Simulation summary

- orthorhombic GdAlO3: HSE06 volume 10.3 Å³ per atom [measured: volume 10.38 Å³/atom (295 K, diffraction)]
- PrRu4P12 (Im-3, no. 204): HSEsol isotropic shear modulus 118 GPa, isotropic Young's modulus 296 GPa, isotropic Poisson's ratio 0.249, elastic constant C11 349 GPa, elastic constant C12 120 GPa, elastic constant C13 120 GPa
- CeB6 (Pm-3m, no. 221): PBE (remark: in its own antiferromagnetic order) net moment 0.00 μB per atom
- Li2EuGeS4 (I-42m, no. 121): r²SCANh volume 20.6 Å³ per atom
- Na2Ga2GeS6 (Fdd2, no. 43), with r2SCAN cell and atomic positions: CAM-B3LYP calculated least direct gap 6.58 eV [measured: band gap 3.1 eV (orthorhombic)]
- monoclinic Cu2GeS3 (Cc): OFR2 elastic constant C33 138 GPa, elastic constant C44 28.6 GPa, elastic constant C66 40.2 GPa
- RuSe2 (Pa-3, no. 205): PBE0 volume 17.4 Å³ per atom [measured: volume 17.42 Å³/atom (diffraction)]
- BaMn2Sb2 (I4/mmm, no. 139): r²SCAN+D4 calculated least direct gap 0.76 eV [measured: band gap 0.41 eV (tetragonal ThCr2Si2-type, four-probe electrical resistivity)]
- ZrO2 (P42/nmc): LDA volume 10.8 Å³ per atom [measured: volume 11.16 Å³/atom (diffraction)]
- antifluorite Mg2Ge (Fm-3m, no. 225): SCAN elastic constant C33 125 GPa, elastic constant C44 49.5 GPa, elastic constant C66 49.5 GPa [measured: C44 46.5 GPa]
- EuPd2Si2 (I4/mmm, no. 139): PBE spin moment of Eu 6.64 μB
- YCu2 (Imma, no. 74): r²SCAN0 volume 18.0 Å³ per atom [measured: volume 18.07 Å³/atom (diffraction)]
- TiN: MS2 isotropic shear modulus 202 GPa, isotropic Young's modulus 495 GPa, isotropic Poisson's ratio 0.226, elastic constant C11 639 GPa, elastic constant C12 132 GPa, elastic constant C13 132 GPa [measured: shear modulus 176.2 GPa, Young's modulus 440 GPa, Poisson's ratio 0.22 (ceramic), C11 631 GPa (cubic), C12 165 GPa (cubic)]
- MoBr3 (Pmmn, no. 59): r²SCAN+D4 volume 29.5 Å³ per atom [measured: volume 28.53 Å³/atom (diffraction)]
- Tl2TeBr6 (P4/mnc, no. 128), geometry: r2SCAN-rVV10: HISS calculated band gap 2.84 eV [measured: optical gap 2.06 eV (optical)]
- brannerite-type MgV2O6: MS2 energy of formation -2.52 eV per atom [measured: formation enthalpy -2208.3 kJ/mol (298 K)]